MgLaHg2 in Fm-3m (+1% uniaxial strain along [110]) was studied in PET-OMat-S (machine-learned potential), where its cell volume per atom equals 26 Å³ per atom.
BiSbSeTe₂ in Imm2 was studied in PBE, where its cell volume per atom equals 31 Å³ per atom.
Within PBE, Ag2TaNbO6 in R3 (-2% biaxial strain in the (11-20) plane) is found to have a strain energy E_s of 6.962 meV per atom and a mean in-plane stress σ_∥ (positive = tensile) of -4.567 GPa.
Within PBEsol, beta-iron tetraphosphide (ε_biax = -3% in the (001) plane) is found to have a longest center-to-vertex distance in the Fe coordination polyhedron of 2.291 Å and an out-of-plane strain normal to (001) of 0.994 %.
Al₂Au₆Gd₃ in Im3̄m was studied in PBE+U, where its heat of formation equals -0.6 eV per atom.
A sheet of FeBi2Se4 (+3% biaxial strain in its plane) was studied in revPBE, where its N(E) within ~0.2 eV of E_F equals 0.503 states/eV per atom, its spin polarization P close to the Fermi level equals -88.64 % and its highest spin magnetic moment among all atomic sites equals 3.310 μB.
Within PBEsol+U, copper indium sulfide in P6₃/mmc is found to have a cell volume per atom of 23 Å³ per atom. When CuInS2 (I-42d) is measured, the volume is 21.22 Å³/atom (diffraction).
Within r2SCAN, AlIn₂As₃ in I4̄m2 (uniaxial [110] strain of -1%) is found to have a calculated direct band gap of 0.759 eV.